According to PBEsol, W3Mo (Pm-3n) has a theoretical band gap of 0.00 eV.
According to PET-OMAD-S (machine-learned potential), HgInPSe (R3m) has a shear modulus (Hill average) of 22.45 GPa, a Young's modulus (Hill average) of 59.47 GPa, an elastic constant C11 of 89.50 GPa, an elastic constant C12 of 37.16 GPa, an elastic constant C13 of 37.44 GPa and an elastic constant C33 of 106.2 GPa.
At the AM05 level, BaSnPbO3 (Cc) shows an energy of formation of -1.73 eV/atom.
According to r²SCAN, Hg3Zn4Se7 (R3) has a volume of 25.4 Å³/atom.
According to r2SCAN+rVV10, IrNiCuAl (F-43m) has a volume of 12.2 Å³/atom.
According to PBEsol, γ-P3N5 (-2% uniaxial deformation along [100]) has a volume of 9.2 Å³/atom. Measurements on unstrained P3N5 (Imm2) find a volume of 9.25 Å³/atom (diffraction).
At the PBEsol level, Al3In3SbAs5 (Cm) shows a bulk modulus of 55 GPa.
At the revTPSS level, YCu3P2 (P-3m1) (remark: doubtful: it includes the strain energy of another functional's geometry) shows an energy of formation of -0.61 eV/atom.